Within mBJ, Ge7Si [R3m] is found to have a theoretical widest gap near the Fermi level of 0.927 eV and a theoretical gap between filled and empty levels of 0.927 eV.
Within RPBE, the zinc blende CuBr(110) surface (film thickness 4.0 Å) is found to have an ionization energy of 4.60 eV.
the AlBN2(11-20) surface [P3m1] (film thickness 4.3 Å) was studied in LDA, where its theoretical band gap equals 1.79 eV.
InPd2Sr2 [C2/c] was studied in SCAN, where its density of states within about 0.4 eV of the Fermi level equals 0.430 states/eV per atom.
Within r2SCAN, a neutral Sn vacancy in GeSi2C2Sn [P3m1] (24-atom cell) is found to have a density of states within about 0.4 eV of the Fermi level of 0.240 states/eV per atom.
the B2 AlCo(110) surface [Pm-3m] (film thickness 8.0 Å) was studied in SevenNet-l3i5 (machine-learned potential), where its surface energy equals 1.80 J/m2.
A 2D form of Fe2AsI [P4mm] (2-layer slab) was studied in LDA (remark: doubtful), where its work function equals 5.28 eV.
the GaCaLiAs2(11-20) surface [P3m1] (film thickness 8.3 Å) was studied in HSE06, where its ionization energy equals 4.50 eV.
BiCuOTe [P4/nmm] was studied in PW91 (remark: doubtful), where its density of states within about 0.4 eV of the Fermi level equals 0.132 states/eV per atom.
Within PET-OMAD-S (machine-learned potential), Ca3SrSi8 [C222] is found to have a transverse speed of sound in a polycrystal of 3.646 km/s and an elastic Debye temperature of 439.6 K.
Within vdW-DF-cx, a (11-20)-oriented film of AlN (~8 Å thick) is found to have an ionization energy of 5.72 eV.
A 2D form of rhombohedral Bi2Se3 [R-3m] (2-layer slab) was studied in PBE+D3, where its electron affinity equals 5.18 eV.
An In atom occupying a Si lattice site (In(Si)) (site 2 of 2) in VSiC2 [P3m1] (sublattice concentration 1/8) was studied in r2SCAN, where its lattice constant a equals 3.163 Å, its lattice constant c equals 10.35 Å, its mean distance from the doped site to its 4 nearest neighbours equals 2.146 Å and its change in volume per atom equals 2.940 %.
Within PBE, GeSi7 [Cmm2] is found to have a volume of 22.0 Å³/atom.
Within rVV10, a 2D form of NiPS4 [C2/m] (2-layer slab) is found to have a net magnetic moment of 0.16 μB/atom.
Within PBE+D3, the (001) surface of α-cristobalite SiO2 [P43212] (8.6 Å film) is found to have a theoretical smallest direct gap of 3.788 eV. As measured, bulk SiO2 (P42/mnm) has an optical gap of 8.75 eV (single crystal, 290 K, optical absorption threshold).